| Crystal | Space group | Case | Functional | Remark | Result | lab value |
|---|---|---|---|---|---|---|
| Hf3Cr2Ga3 | P63/mcm | - | PBE | - | net magnetization 0.00 μB per atom | - |
| ordered W0.5Mo0.5 | Imma | initialized in the C2/m phase | LDA | doubtful: it includes the strain energy of another functional's geometry | relative energy vs. the Imma polymorph -0.18 meV atom⁻¹ | - |
| ThAu2Al2 | P4/nmm | -0.75% equibiaxial strain in (110) | r2SCAN | without LO-TO splitting | maximum zone-center phonon frequency (no LO-TO splitting) 343 cm^-1 | - |
| CsLaS2 | R-3m | - | PBEsol | - | lattice parameter a 4.283 Å; c lattice constant 23.77 Å; crystal density 4.431 g/cm³; average nearest-neighbour interatomic distance 3.041 Å; smallest first-neighbour distance of cesium 3.492 Å; distance from Cs to its farthest first-shell neighbor 3.492 Å | a = 4.303, c = 24.088 Å |
| Sr2RuZrO6 | I4/m | - | PBE | - | crystal density 5.792 g/cm³; average nearest-neighbour interatomic distance 2.138 Å; lattice parameter a 5.705 Å; c lattice constant 8.166 Å; Zr-site bond length averaged over the 6 nearest neighbours 2.085 Å | - |
| potassium chromate | Cmcm | in the Ag2CrO4 lattice | PBEsol | - | frequency of the lowest Γ-point optical mode (negative values denote imaginary frequencies) -176.4 cm^-1 | - |
| ordered Cd0.8Hg0.2Te | Imm2 | - | LDA | - | directionally averaged hole effective mass (harmonic mean) 0.086 m_e | - |
| K2TaNbO6 | P4/mmm | -0.5% equibiaxial strain in (110) | PBEsol | - | frequency of the lowest Γ-point optical mode (negative values denote imaginary frequencies) -162.8 cm^-1 | - |
| CuBiO2 | P4mm | - | r2SCAN | - | near-Fermi-level density of states (DOS, window half-width ≈ 0.2 eV) 0.180 states/eV per atom; Fermi velocity averaged over the Fermi surface 5.270 10⁵ m/s | - |
| Ge2Y2Te5 | P-3m1 | +1.5% equibiaxial strain in (0001) | rVV10 | - | V/N 32.8 Å³/atom | - |
| Ge3Sn2Se2Te3 | I4mm | external pressure of 2 GPa | PBE | - | V/N 27.2 Å³/atom | - |
| Al3AsSb2 | P3m1 | - | PBE | - | E_form -0.26 eV per atom | - |
| trirutile Ta2VO6 | - | ferromagnetic order | BLYP | doubtful: it includes the strain energy of another functional's geometry | E_form -2.77 eV per atom | - |
| BiSbS3 | - | sheet, on the lattice of BiSbSe3 | LAK | - | calculated energy band gap 1.06 eV | - |
| TiVO4 | Cmmm | +1% equibiaxial strain in (001) | MACE-MPA-0 (machine-learned potential) | - | V/N 10.7 Å³/atom | - |
| Fe2Co2N | P4/mmm | - | optB88-vdW | - | near-Fermi-level density of states (DOS, window half-width ≈ 0.2 eV) 0.989 states/eV per atom; spin polarization near E_F -32.68 %; maximum site-projected spin moment 2.289 μ_B | - |
| Nb3VC2N2 | R3m | - | optB86b-vdW | - | calculated energy band gap 0.00 eV | - |
| Au3In5Sn3Sb | Amm2 | - | PBEsol | - | V/N 25.5 Å³/atom | - |
| indium monoselenide | Pnnm | in the InS lattice | LDA | - | calculated energy band gap 0.00 eV | unstrained InSe (ε and β): band gap = 1.25 eV (298 K, direct, approximate) |
| CoPbH3 | Cmcm | - | rev-vdW-DF2 | - | V/N 11.3 Å³/atom | - |
| MgHf2O5 | Cmcm | - | PBEsol | doubtful | directionally averaged hole effective mass (harmonic mean) 1.006 m_e | - |
| ordered InP0.25As0.75 | Pc | - | PET-MAD-S 1.6 (machine-learned potential) | - | Voigt–Reuss–Hill shear modulus 25.17 GPa; E_Hill 65.91 GPa; largest normal-mode wavenumber at the simulation cell's Brillouin-zone center 303.6 cm^-1; relative energy vs. Pmm2 ordering 0.060 meV atom⁻¹ | - |
| SnSi3 | P-4m2 | on the lattice of GeSi3 | PBEsol | - | average nearest-neighbour interatomic distance 2.336 Å; Sn-site bond length averaged over the 4 nearest neighbours 2.464 Å | - |
| NiPdSi2 | P21/m | - | SCAN | doubtful: it includes the strain energy of another functional's geometry | E_form -0.53 eV per atom | - |